First-principles data

DFT-r2SCAN gives LiScTe₂ in P3̄m1, no. 164 a computed band gap E_g of 0.82 eV.

DFT-HSE06 gives Hf3ZrO8 in P-1 a computed band gap E_g of 5.51 eV.

DFT-HSE06 predicts that In7Ga8Al16SbO48 in P2 has a computed band gap E_g of 2.95 eV.

HSE06+D3 predicts that Pd₂Cu₂Zn in R3m, no. 160 has a computed band gap E_g of 0.00 eV.

DFT-HSE06 gives GdPd₁₅Se₃₁Cl in P1, no. 1 a computed band gap E_g of 0.70 eV.

DFT-HSE06 predicts that Rb₂Pd₃Se₄ in Fmmm, no. 69 has a computed band gap E_g of 1.61 eV.

DFT-HSE06 gives ordered AlSb₀.₂₅As₀.₇₅ in P4̄3m, no. 215 a computed band gap E_g of 1.36 eV.

DFT-r2SCAN gives LiBa₂IO₆ in Fm3̄m, no. 225 a computed band gap E_g of 3.07 eV.

DFT-r2SCAN predicts that GdGe₃₉SbTe₈Se₃₁ in P1, no. 1 has a computed band gap E_g of 1.03 eV.

r2SCAN+rVV10 gives Nb₂Mo₂O₁₁ in C2/m, no. 12 a computed band gap E_g of 2.13 eV.

DFT-r2SCAN predicts that silver sesquioxide in Fdd2, no. 43 has a computed band gap E_g of 0.71 eV.

DFT-HSE06 predicts that Tl2SeO4 in Pnma has a computed band gap E_g of 4.58 eV.

DFT-HSE06 gives Na₂Zn₁₁S₁₂ in P4₂/nmc, no. 137 a computed band gap E_g of 3.17 eV.

DFT-HSE06 gives Y₂Ge₃Te₆ in C2/m, no. 12 a computed band gap E_g of 1.57 eV.

DFT-r2SCAN gives AcPd₄Au in Cmmm, no. 65 a computed band gap E_g of 0.00 eV.

HSE06+D3 gives BiBS3 in R-3 a computed band gap E_g of 1.27 eV.

DFT-HSE06 predicts that KGdO₂ in R3̄m, no. 166 has a computed band gap E_g of 5.29 eV.

r2SCAN+rVV10 predicts that Ag3SbSe2S2 in C2 has a computed band gap E_g of 0.52 eV.

DD-RSH-CAM with spin-orbit coupling gives ordered Mg₀.₂Zn₀.₈Te in I4̄, no. 82 a computed band gap E_g of 2.71 eV.

DFT-HSE06 gives PbMg₄Zn₁₄Sn₃Te₂O₃₂ in C2, no. 5 a computed band gap E_g of 3.01 eV.

DFT-HSE06 gives Rb12Na5MoBi5Cl in Amm2 a computed band gap E_g of 0.53 eV.

DFT-r2SCAN predicts that Y₃Bi₅O₁₂ in Fmm2, no. 42 has a computed band gap E_g of 2.60 eV.

DFT-HSE06 gives Mg₉Sb₂PN₃ in P4/mmm, no. 123 a computed band gap E_g of 1.69 eV.

Experiment gives CuInSeS (alloy, I-42d) a band gap of 1.2 eV. DFT-HSE06 predicts that CuInSeS in I2₁2₁2₁, no. 24 has a computed band gap E_g of 1.07 eV.

DFT-HSE06 predicts that TlDyS₂ in R3̄m, no. 166 (remark: 4f levels left out) has a computed band gap E_g of 2.05 eV.

DFT-HSE06 predicts that Sr7Pb2Ta2N6 in C2 has a computed band gap E_g of 0.66 eV.

DFT-HSE06 gives Sr₂CeRuO₆ in P2₁/c, no. 14 a computed band gap E_g of 1.93 eV.

DFT-HSE06 gives Cs₂PbZnO₄ in Pc, no. 7 a computed band gap E_g of 2.52 eV.

Measurements on ZnP2 (P21/c) find a band gap of 1.6 eV (beta, monoclinic, exciton optical spectroscopy). DFT-HSE06 gives beta-ZnP2 in P21/c a computed band gap E_g of 1.44 eV.

DFT-HSE06 gives SrTh₂N₃F in R3̄m, no. 166 a computed band gap E_g of 2.26 eV.

DFT-HSE06 predicts that Li₈Ca₅MgSi₄N₁₂ in P2/m, no. 10 has a computed band gap E_g of 4.08 eV.

DFT-r2SCAN predicts that BiSc₂O₂ in I4/mmm, no. 139 has a computed band gap E_g of 0.00 eV.